{"compound": "Na3ScAs2Se6", "space_group": "C2/m", "method": "HSE06", "calculated minimum vertical gap between the valence and conduction bands [eV]": 2.34, "calculated energy gap including spin-orbit interaction [eV]": 2.02}
{"compound": "C6H14F2MoN2O4", "space_group": "C2/c, No. 15", "method": "HSE06", "calculated minimum vertical gap between the valence and conduction bands [eV]": 4.36, "calculated energy gap including spin-orbit interaction [eV]": 4.35}
{"compound": "CaTiSeO6", "space_group": "P-31c, No. 163", "method": "HSE06", "calculated minimum vertical gap between the valence and conduction bands [eV]": 3.98, "calculated energy gap including spin-orbit interaction [eV]": 3.93}
{"compound": "Sr2ZnAsP", "space_group": "P21/m, No. 11", "method": "HSE06", "calculated minimum vertical gap between the valence and conduction bands [eV]": 1.17, "calculated energy gap including spin-orbit interaction [eV]": 1.16}
{"compound": "BaAl2(P2O7)2", "space_group": "P-1, No. 2", "method": "GW (G₀W₀@r²SCAN)", "calculated minimum vertical gap between the valence and conduction bands [eV]": 9.20, "QP weight at the VBM": 0.82, "renormalisation factor Z at the conduction-band minimum": 0.88, "calculated energy gap including spin-orbit interaction [eV]": 9.12, "calculated minimum vertical band gap in the presence of SOC [eV]": 9.21}
{"compound": "C11H5F4NO", "space_group": "P-1, No. 2", "method": "r²SCAN+rVV10", "calculated minimum vertical gap between the valence and conduction bands [eV]": 2.76}
{"compound": "BaCu2GeSe4", "space_group": "I222, No. 23", "expt.": "BaCu2GeSe4 (P3121): optical gap = 1.91 eV (at an unstated temperature); BaCu2GeSe4 (trigonal, P31): band gap = 1.88 eV (single crystal)", "method": "HSE06", "calculated minimum vertical gap between the valence and conduction bands [eV]": 0.98, "calculated energy gap including spin-orbit interaction [eV]": 0.99, "calculated minimum vertical band gap in the presence of SOC [eV]": 0.99}
{"compound": "Rb2Np2S5", "space_group": "Cmce, No. 64", "method": "HSE06", "calculated minimum vertical gap between the valence and conduction bands [eV]": 0.66}
{"compound": "C6H14O9", "space_group": "C2/c, No. 15", "method": "HSE06", "calculated minimum vertical gap between the valence and conduction bands [eV]": 7.00, "calculated energy gap including spin-orbit interaction [eV]": 6.95}
{"compound": "U3F12·H2O", "space_group": "Cm", "expt.": "band gap = 3.8 eV", "method": "HSE06", "calculated minimum vertical gap between the valence and conduction bands [eV]": 3.23}
{"compound": "Rb3TlTe2O8", "space_group": "P-3m1, No. 164", "method": "HSE06", "calculated minimum vertical gap between the valence and conduction bands [eV]": 3.98, "calculated energy gap including spin-orbit interaction [eV]": 3.41, "calculated minimum vertical band gap in the presence of SOC [eV]": 3.94}
{"compound": "Ni2In-type CaF2", "expt.": "CaF2 (fluorite, Fm-3m): smallest direct gap = 11.7 eV (single crystal, Γ15-Γ1 interband transition, above exciton peak, reflection spectra)", "method": "GW (G₀W₀@r²SCAN)", "calculated minimum vertical gap between the valence and conduction bands [eV]": 10.62, "QP weight at the VBM": 0.80, "renormalisation factor Z at the conduction-band minimum": 0.88}